Zr2HfN4 in Imma was studied in PET-MAD-S 1.6 (machine-learned potential), where its energy of formation equals -1.89 eV per atom.
ordered Ta0.5Nb0.5Sb in Imm2 was studied in PET-OMAD-S (machine-learned potential), where its energy of formation equals -0.13 eV per atom.
Mn2CoPtNi12 in I4/mmm was studied in r²SCAN, where its energy of formation equals -0.11 eV per atom.
A sheet of PbO in Pmn21 (1 layer) was studied in LDA (remark: doubtful: it includes the strain energy of another functional's geometry), where its energy of formation equals -1.21 eV per atom.
orthorhombic FeB4 was studied in PET-OMat-S (machine-learned potential), where its energy of formation equals -0.18 eV per atom.
Within rev-vdW-DF2, Ge2SbGaTe5 in P3m1 is found to have an energy of formation of -0.12 eV per atom.
HfGeO4 in Cmmm was studied in PW91 (remark: doubtful: it includes the strain energy of another functional's geometry), where its energy of formation equals -2.46 eV per atom.
ZrTe2 in P-3m1 was studied in LDA, where its energy of formation equals -0.95 eV per atom. When it is measured, the formation enthalpy is -294.1 kJ/mol (powder, 298.15 K, fluorine combustion calorimetry).
Zn2Cd5S7 in R3m was studied in GGA-PBEsol, where its energy of formation equals -0.65 eV per atom.
Within WC, Ga3AlIn2N6 in P31m is found to have an energy of formation of -0.65 eV per atom.
Within r²SCAN, a two-dimensional crystal of GeBi2Te4 in R3m (1 ML) (remark: doubtful: it includes the strain energy of another functional's geometry) is found to have an energy of formation of -0.17 eV per atom.
ordered Ga0.5Al0.5 in Aem2 was studied in GGA-PBE, where its energy of formation equals 0.08 eV per atom.